First-principles data

- HfSn2S6 in C2/m: HSE06@PBE theoretical electronic band gap 1.58 eV
- Pt-Au compound PtAu in P4/mmm: r2SCAN+SOC theoretical electronic band gap 0.00 eV [experiment: Au0.5Pt0.5 (alloy): band gap = 0 eV (metallic, no gap)]
- La-Au-Ag compound La₃Au₂Ag₃ in P6̄2m: HSEsol density of electronic states g(E) within roughly 0.4 eV on either side of the Fermi level 0.612 states/eV per atom
- Sc-Ag-In compound Sc₅Ag₄In in P4/mmm: r2SCAN volume 20.4 Å^3/atom
- ordered MoSe₁.₅Te₀.₅ in C2/m: HISS+SOC theoretical electronic band gap 1.30 eV [experiment: MoSe1.5Te0.5 (alloy, P63/mmc): optical gap = 1.42 eV (1 layer, photoluminescence peak)]
- Sc₂HfPd₃Ge₃ (scandium hafnium palladium germanide) in Amm2, (010) surface plane, 5.8 Å thin film: rev-vdW-DF2 work function 3.71 eV
- Fe-Mn compound Fe₂Mn in P3̄m1: PET-OMat-S (machine-learned potential) volume 11.2 Å^3/atom
- GdCo₉Si₂ (gadolinium cobalt silicide) in I4₁/amd, Pd substituting for Co (12-fold site), 1 out of 18: rMS-RPBEl density of electronic states g(E) within roughly 0.4 eV on either side of the Fermi level 0.953 states/eV per atom, spin polarization near the Fermi level -47.24 %, net spin magnetic moment per cell 33.17 Bohr magnetons, largest atomic spin magnetic moment 6.750 Bohr magnetons
- CsBeCl₃ (cesium beryllium chloride) in C2/m: PET-OMat-S (machine-learned potential) (remark: without LO-TO splitting) highest optical phonon frequency at Γ 606 1/cm
- Y6CoCu5 in Immm, (001) surface, 21.6 Å film: r2SCAN mean nearest-neighbor separation 2.881 Å, film thickness (nucleus to nucleus) 19.43 Å, shortest nearest-neighbor distance 2.777 Å
- Ca2MgO3 in Immm, (010) surface, 11.6 Å film: HSE06 theoretical direct band gap 4.195 eV
- ordered Hf₀.₆Zr₀.₄Se₂ in C2/m: rVV10 volume 25.9 Å^3/atom